1. MgSnZn₂O₄ (C2/m, monoclinic): HSE06@PBE theoretical lowest direct bandgap 2.242 eV
2. Co₇Ni (Pmm2, orthorhombic), biaxially strained by -1.5% in the (001) plane: LDA DOS within ~0.2 eV of EF 0.816 states/eV per atom, DOS spin polarization near EF -63.22 %, largest on-site spin moment 1.646 Bohr magnetons
3. W₆Cr₇ (R3̄m, rhombohedral), biaxially strained by +1.5% in the (0001) plane: PBE V/N 14.0 A^3/atom
4. Cd₄Mn₂Se₃Te₃ (Pm, monoclinic), biaxially strained by -1.2% in the (001) plane: PBE V/N 31.1 A^3/atom
5. ScInGa₂O₆ (R3, rhombohedral), biaxially strained by +3% in the (0001) plane: MACE-MPA-0+D3(BJ) (machine-learned potential) V/N 11.4 A^3/atom
6. Al₂NP (P4̄m2, tetragonal): PBE polycrystalline transverse sound velocity 4.827 km s⁻¹, Debye temperature from elastic wave velocities 649.6 K
7. Nb₄CrGe₃ (I4/mcm, tetragonal): PBE formation enthalpy -0.40 eV/atom
8. AlTaO4 (Pbcn), +1% uniaxial strain along [010]: HSE06@PBE theoretical lowest direct bandgap 5.265 eV
9. Na2NiO2 (Cmc21): SevenNet-l3i5 (machine-learned potential) E − E(P3̄m1) -123.9 meV/atom
10. Hf₃Nb₂WN₆ (Cmmm, orthorhombic), under 20 GPa pressure: PBEsol maximum first-shell N–neighbour separation r_max 2.182 Å, (V − V0)/V0 -5.419 %
11. AgO (R3m): PBEsol density 6.795 g/cm³, average nearest-neighbor distance 2.142 Å, a-axis length 3.501 Å, cell parameter along the c axis 8.553 Å, average distance from the Ag site to its 4 nearest neighbors 2.142 Å; vs measured: AgO (P21/c): density = 7.483 g/cm³ (298 K)
12. LuPd4P2 (P42/mnm): SevenNet-l3i5 (machine-learned potential) G_VRH 23.35 GPa, E_VRH 66.02 GPa, single-crystal elastic constant C11 164.7 GPa, single-crystal elastic constant C12 127.6 GPa, single-crystal elastic constant C13 110.0 GPa, single-crystal elastic constant C33 141.0 GPa
13. MoWSe₂Te₂ (P6̄m2, hexagonal): rev-vdW-DF2 theoretical electronic band gap 0.45 eV
14. Ta₂PtCu (P4/mmm, tetragonal): SevenNet-l3i5 (machine-learned potential) bulk modulus B0 189 GPa
15. beta-NaFeO2-type zinc germanium nitride: PBE V/N 11.7 A^3/atom; vs measured: volume = 11.40 Å³/atom (diffraction)
16. K₃NaS₂O₈ (P3̄m1, trigonal): PET-MAD-S 1.6 (machine-learned potential) V/N 14.4 A^3/atom; vs measured: volume = 14.59 Å³/atom (diffraction)
17. In₂Ga₂S₃Se (P3m1, trigonal): PET-MAD-S 1.6+D3(BJ) (machine-learned potential) (remark: without LO-TO splitting) highest Γ-point phonon frequency 332 cm^-1
18. niobium diselenide, ultrathin sheet, strained -0.5% along both in-plane axes: LDA DOS within ~0.2 eV of EF 0.926 states/eV per atom, strain energy Es 0.665 meV/atom, mean in-plane stress (σxx + σyy)/2 (negative in compression) -0.665 N/m
19. Pb2ZrTiO6 (P4mm), +2.4% biaxial strain in the (001) plane: PBEsol lowest zone-center optical phonon frequency (negative if imaginary) -159.4 cm^-1
20. Na₂BaSnO₄ (P6̄m2, hexagonal), at the lattice parameters of Na₂PbSnO₄: PBE+D3(BJ) DOS within ~0.2 eV of EF 0.114 states/eV per atom
21. KNaCl₂ (P3̄m1, trigonal), +1.5% equibiaxial strain in (0001), other strain components zero: PBE (remark: without LO-TO splitting) highest Γ-point phonon frequency 191 cm^-1
22. CrFeBr₆, ultrathin sheet, strained +0.8% along both in-plane axes: revPBE (remark: not the ground state) VBM depth below vacuum 6.29 eV
23. TaFe₂ (Fd3̄m, cubic): LDA DOS within ~0.2 eV of EF 1.355 states/eV per atom, DOS spin polarization near EF 0.62 %, largest on-site spin moment 0.691 Bohr magnetons
24. In3Ga3AlAs7 (R3m): r2SCAN+D3(BJ) (remark: doubtful: it includes the strain energy of another functional's geometry) formation enthalpy -0.39 eV/atom
25. SiC (P-6m2): LDA V/N 8.9 A^3/atom; vs measured: SiC (R3m): volume = 10.36 Å³/atom (diffraction)
26. Ru3Rh2Al5 (P4/mmm), +2% biaxial strain in the (100) plane: PBE (remark: doubtful: the k-mesh, or the interpolation on it, may be too coarse) DOS at the Fermi level 0.557 states/eV per atom
27. L12 Ni₃Fe (Pm3̄m, cubic): r2SCAN DOS within ~0.2 eV of EF 0.569 states/eV per atom, average Fermi velocity 4.033 10⁵ m/s, DOS spin polarization near EF -56.11 %, largest on-site spin moment 3.154 Bohr magnetons; vs measured: ordered moment = 2.99 μB (Cu3Au type, for Fe, ordered state)
28. wurtzite boron arsenide (P6₃mc, hexagonal): LAK lowest zone-center optical phonon frequency (negative if imaginary) 147.4 cm^-1
29. Cd₂Mg₂S₃Se (Pmm2, orthorhombic): LDA density 3.917 g/cm³, average nearest-neighbor distance 2.471 Å, a-axis length 4.083 Å, cell length b 4.085 Å, cell parameter along the c axis 11.40 Å, average distance from the Mg site to its 4 nearest neighbors 2.458 Å
30. Rb₂MnV₄O₁₃ (I4mm, tetragonal): PBE+U a-axis length 7.884 Å, cell parameter along the c axis 11.38 Å
31. HfZrTiTe₆ (P3m1, trigonal): LDA DOS within ~0.2 eV of EF 0.387 states/eV per atom
32. Zr₄O₇S (Pmm2, orthorhombic): MACE-MPA-0 (machine-learned potential) formation enthalpy -3.15 eV/atom